DFT results

r2SCAN+SOC gives Heusler NbCo2Al (biaxial ε∥ = +0.8%, (001) plane) a total magnetic moment per atom of 0.5 μB per atom. When unstrained NbCo2Al (Fm-3m) is measured, the saturation moment per atom is 0.338 μB (at 4.2 or 5 K).
HSE06 predicts that BaSrCaFeO5 in Imm2 (at a pressure of 4 GPa) has a total magnetic moment per atom of 0.3 μB per atom.
HSE06 gives FeRuPt2 in P4/mmm a total magnetic moment per atom of 1.2 μB per atom.
HSE06 gives Ba2CuNiO4 in C2/m (biaxial ε∥ = -2%, (001) plane) a total magnetic moment per atom of 0.1 μB per atom.
HISS predicts that GdCoSi3 in Fmm2 has a total magnetic moment per atom of 1.4 μB per atom.
PBEsol+SOC predicts that Ta2Al5Co in Cmmm (remark: not the ground state) has a total magnetic moment per atom of 0.3 μB per atom.
LDA predicts that HfCo2Cu in P4/mmm has a total magnetic moment per atom of 0.1 μB per atom.
HSE06 predicts that ω-Fe in P6/mmm has a total magnetic moment per atom of 3.0 μB per atom. Experimentally, Fe (Im-3m) has a saturation moment per atom of 2.22 μB (magnetization).
PBEsol+SOC gives YRhCoP2 in I-4m2 (in the CaRhCoP2 lattice) a total magnetic moment per atom of 0.2 μB per atom.
mBEEF predicts that Mn2CoZn in P4mm (+1.5% biaxial strain in the (100) plane, other dimensions held) has a total magnetic moment per atom of 2.3 μB per atom.
r2SCAN predicts that Mn2C in I4/mcm has a total magnetic moment per atom of 1.7 μB per atom.
PBEsol+D3(BJ)+U predicts that Mg2EuAs2 in P-3m1 (-1.5% biaxial strain in the (0001) plane) has a total magnetic moment per atom of 1.4 μB per atom.
r2SCAN+rVV10 predicts that CuMn2As2O8 in P-1 (on the lattice of CuZn2As2O8) has a total magnetic moment per atom of 0.8 μB per atom.
r2SCAN predicts that Ti2Co in I4/mmm has a total magnetic moment per atom of 0.2 μB per atom.
LDA gives Zr3MnO in Pm-3m a total magnetic moment per atom of 0.5 μB per atom.
r2SCAN gives MgRuCoSi in F-43m (in the MgRuRhSi lattice) a total magnetic moment per atom of 0.0 μB per atom.